[PBEsol] L12 TaCo3 in Pm-3m: cell volume per atom = 12 A^3/atom [measured: volume = 12.36 Å³/atom (diffraction)]
[SevenNet-0 (machine-learned potential)] ordered NiSe0.5Te0.5 in P-6m2, No. 187: cell volume per atom = 17 A^3/atom
[PBE] IrMoO5 in Amm2, +3% biaxial strain in the (001) plane: cell volume per atom = 14 A^3/atom
[SevenNet-0 (machine-learned potential)] Bi2RuFeO6 in R3, -2% biaxial strain in the (11-20) plane: cell volume per atom = 13 A^3/atom
[PBEsol] cubic SrSnO3 in Pm-3m: cell volume per atom = 14 A^3/atom [measured: SrSnO3 (Pnma): volume = 13.13 Å³/atom (diffraction)]
[SevenNet-0 (machine-learned potential)] 2H-CuGaO2 in P63/mmc: cell volume per atom = 11 A^3/atom [measured: CuGaO2 (R-3m): volume = 11.32 Å³/atom (diffraction)]
[r2SCAN] ordered Hf0.25Zr0.25Ti0.5N in F222, No. 22: cell volume per atom = 11 A^3/atom
[rVV10] MoW2NbTe8 in P-6m2, No. 187: cell volume per atom = 27 A^3/atom
[LDA] CuInSi in I4mm: cell volume per atom = 16 A^3/atom
[PBEsol] TaScN2 in P6_3/mmc, No. 194: cell volume per atom = 11 A^3/atom
[PET-OMAD-S (machine-learned potential)] HgGaAlTe4 in I-4: cell volume per atom = 31 A^3/atom
[AM05] KYCdN2 in P-4m2: cell volume per atom = 22 A^3/atom